First-principles data

sphalerite-type CdTe / DFT-PBEsol / lattice constant a 6.502 Å / density 5.799 g/cm³ / average nearest-neighbour interatomic distance 2.816 Å / mean interatomic distance between tellurium and its 4 nearest neighbouring atoms 2.816 Å [lab value: a = 6.482 Å (zincblende, 298 K), density = 5.86 g/cm³ (300 K)]
ThSi2-type YSi2, -1.5% biaxial strain parallel to (110) / DFT-r2SCAN / lattice constant a 3.971 Å / c-axis length 14.33 Å / density 4.264 g/cm³ / average nearest-neighbour interatomic distance 2.556 Å / min. Y–1NN distance 3.013 Å / distance from yttrium to the furthest atom in its first coordination sphere 3.114 Å [lab value: unstrained YSi2 (alpha-ThSi2 type, I41/amd): a = 4.04, c = 13.42 Å; unstrained YSi2 (tetragonal, I41/amd): density = 4.39 g/cm³ (theoretical density)]
B6P [R-3m], at a pressure of 15 GPa / DFT-PBEsol / lattice constant a 5.854 Å / c-axis length 11.48 Å / density 2.802 g/cm³ / average nearest-neighbour interatomic distance 1.721 Å / min. P–1NN distance 1.867 Å / distance from phosphorus to the furthest atom in its first coordination sphere 1.867 Å [lab value: B6P (rhombohedral, R-3m) at ambient pressure: a = 5.992, c = 11.861 Å (ceramic, hexagonal setting, powder X-ray diffraction); B6P (boron carbide type, R-3m) at ambient pressure: density = 2.597 g/cm³ (300 K, X-ray)]
In3Al2N3P2 [Cm] / DFT-r2SCAN / lattice constant a 18.58 Å / lattice constant b 3.609 Å / c-axis length 5.136 Å / density 4.994 g/cm³ / average nearest-neighbour interatomic distance 2.091 Å / lattice angle β of the conventional cell 104.0 deg
HfRhPtZn [I-4m2] / DFT-r2SCAN / lattice constant a 4.147 Å / c-axis length 7.231 Å / density 14.47 g/cm³ / average nearest-neighbour interatomic distance 2.751 Å
K2HfH6 [P-62m] / DFT-r2SCAN / lattice constant a 6.317 Å / c-axis length 3.257 Å / density 3.875 g/cm³ / average nearest-neighbour interatomic distance 2.137 Å
beta-ZrSi / DFT-r2SCAN / lattice constant a 3.773 Å / lattice constant b 9.945 Å / c-axis length 3.757 Å / density 5.622 g/cm³ / average nearest-neighbour interatomic distance 2.591 Å / shortest Zr–X distance (X any atom) 2.744 Å [lab value: a = 3.764, b = 9.917, c = 3.748 Å (diffraction, on the paper's own axes); ZrSi (B27, Pnma): density = 5.69 g/cm³ (calculated from X-ray cell)]
BaSrPdGa [R3m], at 2 GPa / DFT-r2SCAN / lattice constant a 4.402 Å / c-axis length 24.01 Å / density 4.958 g/cm³ / average nearest-neighbour interatomic distance 2.918 Å / min. Ga–1NN distance 2.542 Å / distance from gallium to the furthest atom in its first coordination sphere 2.542 Å
ZnCN2 [I-42d] / DFT-r2SCAN / lattice constant a 8.786 Å / c-axis length 5.411 Å / density 3.352 g/cm³ / average nearest-neighbour interatomic distance 1.412 Å [lab value: a = 8.805, c = 5.433 Å (single crystal, 293 K, single-crystal X-ray diffraction)]
Ti2AgAl3 [P2/m] / DFT-r2SCAN / lattice constant a 3.954 Å / lattice constant b 3.921 Å / c-axis length 6.514 Å / density 4.910 g/cm³ / average nearest-neighbour interatomic distance 2.784 Å / mean interatomic distance between silver and its 12 nearest neighbouring atoms 2.841 Å
HfPt2S6 [C2/m] / r2SCAN+rVV10 / lattice constant a 11.77 Å / lattice constant b 3.566 Å / c-axis length 9.873 Å / density 6.820 g/cm³ / average nearest-neighbour interatomic distance 2.408 Å / lattice angle β of the conventional cell 116.6 deg
MgHgS2 [R3m], at a pressure of 4 GPa / DFT-r2SCAN / lattice constant a 4.030 Å / c-axis length 19.53 Å / density 5.242 g/cm³ / average nearest-neighbour interatomic distance 2.431 Å / min. Hg–1NN distance 2.510 Å / distance from mercury to the furthest atom in its first coordination sphere 2.515 Å